Calculated properties

stannite Cu<sub>2</sub>CdSnSe<sub>4</sub> was studied in r²SCAN, where its mean atomic volume equals 25 Å^3/atom. In the lab, it shows a volume of 24.26 Å³/atom (diffraction).

tetragonal AlAgPtRu2 [I4mm, #107] (+3% [110] uniaxial strain) was studied in WC (remark: doubtful), where its total energy per atom referenced to zero strain equals 6.239 meV per atom.

SnZnO<sub>2</sub> [P4mm] (at p = 4 GPa) was studied in optB88-vdW, where its mean atomic volume equals 15 Å^3/atom.

SrSiP<sub>2</sub> [P3m1] was studied in LDA, where its mean atomic volume equals 25 Å^3/atom.

Within SevenNet-l3i5 (machine-learned potential), CuTe [Fm-3m] is found to have a ΔE<sub>f</sub> of 0.0 eV atom⁻¹. Measurements on CuTe (Pmmn) find a formation enthalpy of -23.5 kJ/mol (give or take 0.016, at 298 K, from the electromotive force of cells).

Within LDA, cuprite (Cu<sub>2</sub>O) is found to have a mean atomic volume of 12 Å^3/atom. Measurements on it find a volume of 12.97 Å³/atom (diffraction).

Within PET-MAD-S 1.6 (machine-learned potential), Ta<sub>2</sub>NbWC<sub>4</sub> [R3m] is found to have a ΔE<sub>f</sub> of -0.5 eV atom⁻¹.

Within LDA, WSe<sub>3</sub> [Pm-3m] (remark: doubtful: it includes the strain energy of another functional's geometry) is found to have a ΔE<sub>f</sub> of 0.3 eV atom⁻¹.

Within r2SCAN+rVV10, Ga<sub>5</sub>AlAs<sub>6</sub> [R3] is found to have a conduction-band effective mass of 0.09 m0.

zinc blende SiSn was studied in PBEsol, where its calculated VBM–CBM gap equals 0.5 eV.

Within PBE, K4CrPtF12 [R-3m] is found to have a ΔE<sub>f</sub> of -2.4 eV atom⁻¹.

MgGa<sub>2</sub>C<sub>2</sub> [P-6m2] was studied in rev-vdW-DF2 (remark: doubtful: it includes the strain energy of another functional's geometry), where its ΔE<sub>f</sub> equals 0.8 eV atom⁻¹.

Al<sub>3</sub>PAs<sub>2</sub> [Imm2] (fixed Ga<sub>3</sub>PAs<sub>2</sub> cell) was studied in r2SCAN0, where its calculated VBM–CBM gap equals 3.0 eV.

Within PBE+U, MnBiS<sub>2</sub>Cl [C2/m] is found to have a net magnetization of 1.0 μB per atom.

Within PBE, InAlO<sub>3</sub> [R32] is found to have an a of 5.234 angstrom, a unit cell dimension c of 13.76 angstrom, a crystal density of 5.795 g/cm^3 and a mean nearest-neighbor separation of 1.991 angstrom.

NiAs<sub>2</sub> [C2/c] (uniaxial strain ε = +1% along [001]) was studied in PBE (remark: doubtful: the k-points may have missed a band edge, or a crossing of bands), where its calculated VBM–CBM gap equals 0.3 eV. When unstrained NiAs2 (β, rammelsbergite, marcasite type, Pnnm) is measured, the band gap is 0.05 eV (ceramic, thermal gap, approximate, from data at 400-500 K, resistivity vs temperature).

Within PET-OMat-S (machine-learned potential), Ru<sub>7</sub>Ni<sub>3</sub> [Amm2] (under biaxial strain of +1.6% in the (100) plane) is found to have a total energy per atom referenced to zero strain of 10.23 meV per atom and a mean biaxial stress (tension positive) of 7.577 GPa.

η2-AlCu [C2/m] was studied in revTPSS, where its DOS near E<sub>F</sub> (about ±0.2 eV) equals 0.209 states/eV per atom.

Within PBE+D3, Al<sub>2</sub>SeS [P-6m2] is found to have a calculated VBM–CBM gap of 1.2 eV.

Within PBE, a sheet of Mo<sub>2</sub>SeS<sub>3</sub> (isotropic in-plane strain of -0.8%) is found to have a directionally averaged hole effective mass (harmonic mean) of 0.609 m0, a total energy per atom referenced to zero strain of 2.119 meV per atom and a mean in-plane stress (σ<sub>xx</sub> + σ<sub>yy</sub>)/2 (negative in compression) of -1.286 N/m.

Within rigid-ion Morse (force field), Zr<sub>2</sub>GeSiO<sub>8</sub> [Pmmm] is found to have a mean atomic volume of 11 Å^3/atom.

Be<sub>2</sub>Cd<sub>2</sub>Se<sub>3</sub>Te [P3m1] was studied in PBEsol, where its conduction-band effective mass equals 0.13 m0.

TaNbIn<sub>2</sub>Se<sub>4</sub> [P-6m2] (at p = 3 GPa) was studied in PBE, where its calculated VBM–CBM gap equals 0.0 eV.

Within PBEsol, low quartz (SiO<sub>2</sub>) (under biaxial strain of +1.5% in the (11-20) plane) is found to have a mean atomic volume of 13 Å^3/atom. In experiments on unstrained SiO2 (P3221), the volume is 12.55 Å³/atom (diffraction).